First-principles data

Task: estimate the DFT (LDA) result for TiO2-II [Pbcn] (+1.6% uniaxial strain along [001]).
Answer: energy relative to the unstrained cell 2.211 meV/atom and uniaxial stress, positive in tension 4.507 GPa

Q: What does DFT-PBE give for NbTa3Ge4 [Pmmm]?
A: The density is 11.30 g/cm³, the mean distance to the nearest neighbour is 2.663 Å, the lattice constant a is 3.539 Å, the lattice constant b is 4.831 Å, the lattice constant c is 7.963 Å and the mean distance from the Ge site to its 4 nearest neighbours is 2.664 Å.

Q: What does PET-OMat-S (machine-learned potential) give for orthorhombic Pt2GeSi [Pmma] (+3% equibiaxial strain in (001))?
A: The volume is 16.4 Å³/atom.

Q: What does DFT-PBE give for ZnMn2Te4 [Fd-3m] (-0.75% biaxial strain in the (111) plane)?
A: The density of states within about 0.4 eV of the Fermi level is 0.487 states/eV per atom, the spin polarisation near the Fermi level is 38.28 %, the largest spin moment on one atom is 3.667 μB, the energy relative to the unstrained cell is 0.982 meV/atom and the mean in-plane stress, positive in tension is -0.626 GPa.

Task: estimate the WC result for a sheet of CrBr3 (in-plane strain: +0.5%, biaxial).
Answer: largest spin moment on one atom 3.245 μB

Q: What does PBE+D3(BJ) give for monoclinic VZrS4 [P2/m]?
A: The density of states within about 0.2 eV of the Fermi level is 0.507 states/eV per atom, the spin polarisation near the Fermi level is 80.28 % and the largest spin moment on one atom is 0.902 μB.

Task: estimate the MACE-MPA-0+D3(BJ) (machine-learned potential) result for LaAgTi2O6 [P4/mmm] (+3.6% biaxial strain in the (001) plane).
Answer: volume 12.4 Å³/atom

Q: What does DFT-r2SCAN give for tetragonal NaMnVF6 [P42nm] (-0.5% equibiaxial strain in (001))?
A: The strain normal to the (001) plane is 0.400 %.

Task: estimate the PET-OMAD-S (machine-learned potential) result for tetragonal Zn2HgSeTe2 [I-4m2].
Answer: elastic constant C44 28.80 GPa, Poisson's ratio (Hill average) 0.323, longitudinal speed of sound in a polycrystal 3.415 km/s, transverse speed of sound in a polycrystal 1.746 km/s and elastic Debye temperature 191.7 K

Q: What does MACE-MPA-0 (machine-learned potential) give for WC-type TaN (-1% equibiaxial strain in (0001)) (remark: without LO-TO splitting)?
A: The highest zone-center phonon is 467 cm-1.

Task: estimate the DFT-PBEsol result for hexagonal BaAlGa [P-6m2].
Answer: elastic Debye temperature 256.9 K

Q: What does DFT-PBE give for L12 MnPt3 [Pm-3m] (spins alternating (110) planes)?
A: The magnetic moment is 0.00 μB/atom.
As measured, MnPt3 (Pm-3m) has a net moment of 1.01 μB/atom (give or take 0.08, on a bulk sample).